Calculated properties

When Ru4CuAl5 (P-6m2) is calculated with DFT (PBEsol), the electron-phonon resistivity at 300 K is 11.0 μΩ-cm.

We ran DFT (LDA) on α-N (Pa-3) (at 1 GPa) (remark: doubtful: the result may have an error that comes from the set-up or the analysis) and found that its lowest Γ-point phonon frequency excluding acoustic modes (imaginary reported as negative) is -33.95 cm^-1.

When full-Heusler MnCo2Si is calculated with SCAN, the volume per atom is 10.8 Å³ per atom. As measured, it has a volume of 11.09 Å³/atom (diffraction).

When hcp Rh (P6_3/mmc, no. 194) (at 8 GPa) is calculated with r2SCAN+rVV10, the calculated bandgap energy is 0.00 eV. In experiments on Rh (Fm-3m) at ambient pressure, the band gap is 0 eV (a metal, no gap).

When Ba3STe2 (I4/mmm, no. 139) is calculated with PET-MAD-S 1.6 (machine-learned potential) (remark: without LO-TO splitting), the highest phonon wavenumber at q = 0 (without LO–TO splitting) is 187 cm^-1.

We ran DFT (PBEsol) on BaLa2SnO6 (R3, no. 146) and found that its calculated bandgap energy is 3.15 eV.

When Al4PAs3 (Amm2, no. 38) (at 2 GPa) is calculated with SCAN0, the calculated minimum vertical band gap is 2.923 eV.

We ran DFT (r2SCAN) on Ca5NbO6 (C2/m, no. 12) (remark: without LO-TO splitting) and found that its highest phonon wavenumber at q = 0 (without LO–TO splitting) is 439 cm^-1.

When CsIrSe2 (P-3m1, no. 164) is calculated with DFT (r2SCAN), the mass density is 7.760 g/cm³, the nearest-neighbor distance averaged over all atoms is 2.794 Å, the lattice parameter a is 3.900 Å, the c is 7.848 Å and the Se-site bond length averaged over the 3 nearest neighbours is 2.543 Å.

We ran r2SCAN+SOC on Cu2AlBSe4 (I-4, no. 82) and found that its heat of formation is -0.45 eV per atom.

When MgCdTe2 (P-4m2, no. 115) is calculated with hybrid DFT (HSE06), the calculated minimum vertical band gap is 2.306 eV.

When Mg3GaN (Pm-3m, no. 221) is calculated with DFT (r2SCAN), the mass density is 3.382 g/cm³, the nearest-neighbor distance averaged over all atoms is 2.303 Å, the lattice parameter a is 4.253 Å and the Ga-site bond length averaged over the 12 nearest neighbours is 3.007 Å.

When HfTi3N4Br4 (Pm) is calculated with MACE-MPA-0+D3(BJ) (machine-learned potential), the volume per atom is 17.4 Å³ per atom.

We ran hybrid DFT (HSE06) on MgO (Fm-3m) (+1.5% uniaxial strain along [111]) and found that its calculated minimum vertical band gap is 6.463 eV. Experimentally, unstrained MgO (rock salt, Fm-3m) has a band gap of 7.83 eV.

When W5Mo3 (Pm, no. 6) is calculated with MACE-MPA-0 (machine-learned potential), the heat of formation is 0.15 eV per atom.

When CdNS3 (R-3, no. 148) is calculated with HSE06+D3(BJ), the calculated bandgap energy is 0.00 eV.